Calculated properties

| crystal | space group | system | method | remark | result | measured |
|---|---|---|---|---|---|---|
| Hf3ZrC2N2 | Pm | - | DFT (PBE) | - | cell volume per atom 12.1 Å³/atom | - |
| orthorhombic Ge2N2O | No. 36 | - | DFT (PBE) | - | crystal density 4.375 g/cc; average nearest-neighbor distance ⟨dNN⟩ 1.816 Å; length of lattice vector a 9.459 Å; lattice constant b 5.850 Å; c 5.193 Å; average distance between Ge and its 4 nearest neighbours 1.841 Å | a = 9.312, b = 5.755, c = 5.105 Å (diffraction, on the paper's own axes) |
| trigonal FeNiSeTe | No. 156 | superlattice, 3/3 stacking | DFT (PBE) | - | near-Fermi-level density of states (DOS, window half-width ≈ 0.4 eV) 0.982 states/eV per atom; electron spin polarization in an energy window around EF -33.89 %; maximum spin magnetic moment on a single atom 2.388 μB | - |
| monoclinic Na6ZnAlSn | No. 12 | superlattice, 2/2 stacking | DFT (PBE) | - | crystal density 2.250 g/cc; average nearest-neighbor distance ⟨dNN⟩ 2.970 Å; length of lattice vector a 9.485 Å; lattice constant b 5.480 Å; c 20.07 Å; β (conventional cell) 98.92 deg | - |
| ZrTe2 | - | sheet, two layers, turned 180°, Te over a deeper Te | DFT-LDA | - | near-Fermi-level density of states (DOS, window half-width ≈ 0.2 eV) 0.346 states/eV per atom | - |
| tetragonal ordered Sn0.5Si0.5O2 | No. 113 | - | WC | - | computed E_gap 2.09 eV | - |
| In4Al2PNSb4 | P-4m2 | 2 + 2 superlattice | DFT (PBEsol) | - | near-Fermi-level density of states (DOS, window half-width ≈ 0.4 eV) 0.141 states/eV per atom | - |
| NbMoS4 | Cm | - | rVV10 | - | cell volume per atom 19.1 Å³/atom | - |
| tetragonal ordered Cd0.5Mg0.25Zn0.25Te | No. 82 | superlattice, 1/1 stacking | DFT (PBE) | - | effective mass of electrons 0.10 m_e | - |
| TiVCo4Sn2 | P4/mmm | 1 + 1 superlattice | DFT-LDA | - | maximum spin magnetic moment on a single atom 0.847 μB | - |
| InTe | - | sheet, 2L, θ = 180°, Te atop In | PET-MAD-S 1.6+D3(BJ) (machine-learned potential) | - | interlayer binding energy of the bilayer 0.290 J/m2 | - |
| orthorhombic GaAl2PAs2 | No. 44 | - | DFT (PBE) | doubtful | effective mass of electrons 0.23 m_e | - |
| CdMg3Se2S2 | Cm | 1 + 1 superlattice | WC | - | effective mass of electrons 0.19 m_e | - |
| trigonal ordered PbSi0.5Ge0.5C2 | No. 156 | superlattice, 1/1 stacking | DFT (PBE) | - | effective mass of electrons 0.07 m_e | - |
| BiSbSe3 | - | sheet, bilayer, 0° twist, Se atop Sb | HSE06 hybrid DFT | - | computed min. direct gap 0.939 eV | - |
| WSeTe | - | sheet | LAK | doubtful | E_vac − E_CBM 2.92 eV | - |
| rhombohedral ordered AgTa0.5Nb0.5O3 | No. 148 | superlattice, 1/1 stacking | LAK | - | computed E_gap 2.03 eV | - |
| monoclinic Al3Ga3P4As2 | No. 8 | superlattice, 2/2 stacking | PBEsol+D3 | - | computed E_gap 1.26 eV | - |
| cubic CsGeBr3 | - | - | PET-MAD-S 1.6 (machine-learned potential) | - | cell volume per atom 34.0 Å³/atom | - |
| trigonal CoNiAs2 | No. 164 | - | SevenNet-0 (machine-learned potential) | - | cell volume per atom 14.1 Å³/atom | - |
| LiSc | P4/nmm | 4 + 4 superlattice | r2SCAN meta-GGA | - | cell volume per atom 23.0 Å³/atom | - |
| monoclinic ordered K0.5Na0.5HO | No. 6 | - | DFT (PBEsol) | doubtful | hole effective mass mh* harmonically averaged over directions 1.595 m_e | - |
| In2S3 | - | sheet | PET-OMAD-S+D3(BJ) (machine-learned potential) | - | heat of formation -0.61 eV/atom | - |
| trigonal ordered KSn0.5Ge0.5Sb | No. 156 | superlattice, 1/1 stacking | PET-OMAD-S (machine-learned potential) | - | compression modulus 23 GPa | - |
| L10 PtFe | - | - | RPBE | doubtful: it includes the strain energy of another functional's geometry | heat of formation -0.25 eV/atom | formation enthalpy = -45.9 kJ/mol (give or take 0.02) |
| monoclinic ordered Ba0.5Sr0.5O2 | No. 12 | superlattice, 2/2 stacking | SevenNet-0 (machine-learned potential) | - | compression modulus 49 GPa | - |
| orthorhombic ordered SnSe0.5S0.5 | No. 26 | - | revPBE | - | effective mass of electrons 0.18 m_e | - |
| FeMo | Pm-3m | 1 + 1 superlattice | DFT (PBE) | - | crystal density 9.269 g/cc; average nearest-neighbor distance ⟨dNN⟩ 2.604 Å; length of lattice vector a 3.007 Å; average distance between Mo and its 8 nearest neighbours 2.604 Å; average distance between Fe and its 8 nearest neighbours 2.604 Å | FeMo (P42/mnm): density = 9 g/cm³ |
| SnS2 | - | sheet, bilayer, 0° twist, S over deeper-lying S | HSE06@PBE | - | ionization energy 7.28 eV | - |
| monoclinic Co2PtCu | No. 10 | - | EAM (force field) | - | Debye temperature (elastic) 296.8 K | - |
| 4H-ZnSe | - | - | DFT (PBE) | - | cell volume per atom 23.6 Å³/atom | ZnSe (F-43m): volume = 22.55 Å³/atom (diffraction) |
| hexagonal PdIr | No. 187 | superlattice, 1/1 stacking | PET-OMAD-S (machine-learned potential) | - | compression modulus 284 GPa | - |